First-principles data

crystal  space group  case  functional  remark  result  expt.
NbP  P-6m2  -0.75% biaxial strain in the (10-10) plane  r2SCAN  without LO-TO splitting  highest phonon wavenumber at q = 0 (without LO–TO splitting) 373 cm⁻¹  unstrained NbP (I41md): highest zone-centre phonon 391 cm⁻¹ (single crystal, Raman at room temperature)
In7NP6  Imm2  +2.4% shear deformation between [010] and [001]  PBEsol  -  elastic strain energy 1.891 meV atom⁻¹; shearing stress 1.063 GPa  -
AsSbSe3  -  isolated sheet  PBEsol  doubtful  E_vac − E_CBM 4.7 eV  -
orthorhombic LaBCO  -  biaxial ε∥ = -3%, (001) plane  PBE  -  electronic DOS in a window of about ±0.4 eV centered on the Fermi energy 0.323 states/eV per atom  -
stannic sulfide  Fd-3m  biaxial ε∥ = +1.5%, (001) plane  HSE06@PBE  -  calculated direct band gap 1.988 eV  unstrained SnS2 (CdI2 type, P-3m1): smallest direct gap 2.88 eV (single crystal, forbidden direct transitions, optical absorption)
2H-MoS2  P63/mmc  -  LDA  -  calculated VBM–CBM gap 0.9 eV  -
Mo6GaAs  Pm-3  -  revTPSS  -  electronic DOS in a window of about ±0.2 eV centered on the Fermi energy 0.465 states/eV per atom  -
TaRuCoAl  P4mm  biaxial ε∥ = +0.75%, (001) plane  PBEsol  -  frequency of the lowest Γ-point optical mode (negative values denote imaginary frequencies) 139.0 cm⁻¹  -
LaMnFeGe2  I-4m2  -  PBE  doubtful  electronic DOS in a window of about ±0.2 eV centered on the Fermi energy 0.499 states/eV per atom; near-EF spin polarization 22.91 %  -
ordered Sc0.5In0.5N  Cm  -  GW (G0W0@PBEsol)  -  calculated VBM–CBM gap 2.2 eV  -
zinc-blende zirconium(IV) carbide  F-43m  -  PBEsol  -  volume per atom 16 Å³ per atom  ZrC (Fm-3m): volume 12.98 Å³/atom (298 K, diffraction)
ordered Ge0.25Si0.75C  P3m1  biaxial ε∥ = -1.5%, (0001) plane  GW (G0W0@PBEsol)  -  calculated direct band gap 4.216 eV  -
ordered Si0.5Ge0.5  P3m1  -  r2SCAN  -  formation energy per atom 0.0 eV per atom  -
ZrNbCN  P4/mmm  -1.5% uniaxial strain along [001]  PBEsol  -  electronic DOS in a window of about ±0.2 eV centered on the Fermi energy 0.355 states/eV per atom; mean Fermi velocity ⟨vF⟩ 7.926 10⁵ m/s; elastic strain energy 5.903 meV atom⁻¹; axial stress under uniaxial loading (tensile positive) -10.87 GPa  -
rhombohedral Al4C3  R-3m  +3% biaxial strain in the (11-20) plane  PBEsol  -  calculated VBM–CBM gap 1.0 eV  unstrained Al4C3 (R-3m): band gap 2.0 eV (approximate value)
chalcopyrite copper indium selenide  I-42d  uniaxial ε_[110] = +2.25%, ε⊥ = 0  PBEsol+D3(BJ)  -  elastic strain energy 3.413 meV atom⁻¹; axial stress under uniaxial loading (tensile positive) 2.296 GPa  -